Simulation summary

Q: What does HSE06 give for InGa3As3Sb in P3m1 (remark: without LO-TO splitting)?
A: The top optical phonon is 263 cm⁻¹.

Task: estimate the PBEsol result for Sn2CGe in P63mc (under biaxial strain of -3.6% in the (10-10) plane) (remark: without LO-TO splitting).
Answer: top optical phonon 571 cm⁻¹

Q: What does PBEsol give for W6GeSi in Pm-3 (remark: without LO-TO splitting)?
A: The top optical phonon is 309 cm⁻¹.

In experiments on unstrained CuGaSe2 (I-42d), the highest zone-centre phonon is 257 cm⁻¹ (polarised infrared reflectivity).
Q: What does HSE06 give for chalcopyrite copper gallium diselenide (uniaxial strain ∥ [100]: -1.6%) (remark: without LO-TO splitting)?
A: The top optical phonon is 250 cm⁻¹.

Q: What does HSE06 give for Na2NiZnO4 in P2/m (+2.4% [100] uniaxial strain, lateral dimensions fixed) (remark: without LO-TO splitting)?
A: The top optical phonon is 590 cm⁻¹.

Task: estimate the PBEsol+D3(BJ) result for NaCl2 in I4/mmm (remark: without LO-TO splitting).
Answer: top optical phonon 394 cm⁻¹

Q: What does r2SCAN give for Sr2HfO4 in Pbam (remark: without LO-TO splitting)?
A: The top optical phonon is 643 cm⁻¹.

Q: What does MACE-MPA-0 (machine-learned potential) give for HfTiBS in R3m (remark: without LO-TO splitting)?
A: The top optical phonon is 445 cm⁻¹.

Q: What does PBEsol give for Ga2Al2N3As in Cmm2 (remark: without LO-TO splitting)?
A: The top optical phonon is 571 cm⁻¹.

Q: What does MACE-MPA-0 (machine-learned potential) give for InPd2Cu in Fm-3m (remark: without LO-TO splitting)?
A: The top optical phonon is 166 cm⁻¹.

Task: estimate the PBEsol result for Fr2KLaI6 in Fm-3m (remark: without LO-TO splitting).
Answer: top optical phonon 150 cm⁻¹

Measurements on BiPO4 (P21/c) find a highest zone-centre phonon of 1076 cm⁻¹ (FTIR of powder).
Task: estimate the PBEsol result for bismuth phosphate in I41/a (remark: without LO-TO splitting).
Answer: top optical phonon 929 cm⁻¹